Simulation summary

We ran r²SCAN on AlGa2As3(11-20) surface [#156] (4.0 Å slab) and found that its specific surface energy is 0.6 J m-2.
When α-titanium(II) oxide(100) surface [#12] (16.7 Å slab) is calculated with GGA-PBEsol, the average nearest-neighbor distance is 2.019 Å, the z_max − z_min of the slab's atomic positions is 14.83 Å and the shortest interatomic distance is 1.950 Å.
When monoclinic hafnium(IV) oxide(010) surface [#14] (10.3 Å slab) is calculated with GGA-PBEsol, the specific surface energy is 2.7 J m-2.
We ran GGA-PBE on neutral B in an interstitial position in silver tin diselenide (AgSnSe2) [#166] (cell size N_atoms = 28) and found that its density of states N(E) averaged over approximately E_F ± 0.4 eV is 0.257 states/eV per atom.
We ran PBE0@PBE on a sheet of 10H-PbI2 [P3m1] (2 layers) and found that its calculated lowest direct bandgap is 3.851 eV. Experiment gives PbI2 (R-3m) a band gap of 2.8 eV (film, 2 layers, scanning tunnelling spectroscopy).
When ordered In0.5Ga0.25Al0.25As [#8] is calculated with GGA-PBEsol, the mean separation ⟨d⟩ between arsenic and its 4 closest neighbors is 2.549 Å.
We ran HSE on ordered K0.5Na0.5HS [#6] and found that its calculated max. energy gap near E_F is 3.953 eV and its calculated energy gap between occupied and unoccupied states is 3.953 eV.
When a neutral Zn vacancy in CdHgZnS3 [P3m1] (24-atom cell) is calculated with GGA-PBE, the average outward relaxation of the first-neighbor shell around the defect is 0.029 Å and the maximum atomic displacement in the host lattice is 0.168 Å.
We ran r²SCAN on ordered Mg0.5Zn0.5S0.5Se0.5(11-20) surface [#156] (8.1 Å slab) (remark: doubtful: it includes the strain energy of another functional's geometry) and found that its specific surface energy is 0.5 J m-2.
When Al on the Si site in carborundum (SiC) [#160] (-1% (111) epitaxial strain, dopant fraction 1/16) is calculated with MACE-MPA-0+D3(BJ) (machine-learned potential), the energy of substitution is 0.8 eV.
When diarsenic triselenide (As2Se3) [#14] is calculated with PBE+D3(BJ), the conduction-band effective mass is 0.45 m_0. In experiments on As2Se3 (phase not stated), the electron mass is 0.36 m_e.
We ran r²SCAN on the (110) surface of europium sulphide (EuS) [#225] (12.1 Å slab) and found that its net magnetic moment μ is 3.5 μB per atom.
When a neutral Si-on-Mo antisite defect in MoGeSi [#107] (27-site supercell, all Δμ = 0 relative to the elemental phases) is calculated with GGA-PBE (remark: doubtful: it includes the strain energy of another functional's geometry), the formation energy is 4.7 eV.
When the (100) surface of Na2TeO3 [Pma2] (15.9 Å film) is calculated with r²SCAN, the E_vac − E_CBM is 1.3 eV.
We ran HSE06@PBE on the (110) surface of chalcopyrite ZnSiP2 [I-42d] (9.6 Å film) and found that its ionization potential (IP) is 6.1 eV.
When the (10-10) surface of WN [P63mc] (5.0 Å film) is calculated with GGA-PBEsol, the average nearest-neighbor distance is 1.913 Å, the z_max − z_min of the slab's atomic positions is 3.462 Å and the shortest interatomic distance is 1.913 Å.
When ordered AlSe0.5S0.5(100) surface [#31] (11.2 Å slab) is calculated with r²SCAN, the E_vac − E_CBM is 4.0 eV.
We ran r²SCAN on Fe2Ni(010) surface [#71] (5.1 Å slab) (remark: doubtful: it includes the strain energy of another functional's geometry) and found that its specific surface energy is 2.5 J m-2.
We ran GGA-PBEsol on ordered Sn0.5Si0.5O2(010) surface [#65] (9.7 Å slab) and found that its ionization potential (IP) is 7.0 eV.
When a neutral N vacancy (site 1 of 6) in Y3Sc2AlN6 [P3m1] (36-atom cell, from the pure elements) is calculated with MACE-MPA-0 (machine-learned potential), the formation energy is 2.2 eV.
When ordered Si0.5Ge0.5 [#45] is calculated with SevenNet-l3i5 (machine-learned potential), the mixing energy relative to Si and Ge in the Ia-3 structure is 9.313 meV atom⁻¹.
We ran GGA-PBE on Sb on the Sn site in ordered Sn0.25Si0.25Ge0.5 [#156] (dopant: Sb, 25%) (remark: doubtful) and found that its density of states N(E) averaged over approximately E_F ± 0.4 eV is 0.237 states/eV per atom.
We ran r2SCAN+rVV10 on hexagonal nickel monoselenide(10-10) surface (15.8 Å slab) and found that its work function φ is 5.2 eV.
When ordered Sc0.25Al0.75N [#221] is calculated with HSE, the calculated band gap is 3.4 eV.
When the (110) surface of B2 AuZn [Pm-3m] (6.7 Å film) is calculated with MACE-MPA-0 (machine-learned potential), the specific surface energy is 0.6 J m-2.
We ran PBE+D3 on Zn on the Cu site (site 2 of 2) in famatinite-type Cu3AsSe4 (dopant: Zn, 16.7%) and found that its density of states N(E) averaged over approximately E_F ± 0.4 eV is 0.408 states/eV per atom.
When CoPd(10-10) surface [#166] (5.4 Å slab) is calculated with GGA-PBE, the calculated band gap is 0.0 eV. In experiments on bulk Pd0.5Co0.5 (alloy), the band gap is 0 eV (metallic, no gap).
When Hg substituting for Al (site 2 of 3) in AlBN2 [Cm] (1 in 9) is calculated with PBEsol+D3 (remark: doubtful: the moment doesn't fit the electron count, so bands are partly filled on this k-mesh), the total magnetization of the cell is 0.502 μB and the largest local spin magnetic moment μ_spin is 0.142 μB.
When a sheet of Zn3SiSe [P3m1] (1 layer) is calculated with rev-vdW-DF2, the density of states N(E) averaged over approximately E_F ± 0.2 eV is 0.280 states/eV per atom.
We ran GGA-PBE on ordered In0.25Ga0.5Al0.25Sb0.25As0.75 [#8] and found that its longitudinal wave velocity of the polycrystalline aggregate is 4.424 km/s, its isotropic aggregate V_S is 2.571 km/s and its θ_D from elastic constants is 284.6 K.
We ran AM05 on TiVMnFe(110) surface [#99] (8.1 Å slab) (remark: doubtful: it includes the strain energy of another functional's geometry) and found that its specific surface energy is 3.2 J m-2.
When a neutral Ni-on-Sb antisite (4-fold site) in SrTiNi2Sb2 [R3m] (24-atom cell, from the pure elements) is calculated with MACE-MPA-0 (machine-learned potential), the formation energy is 2.5 eV.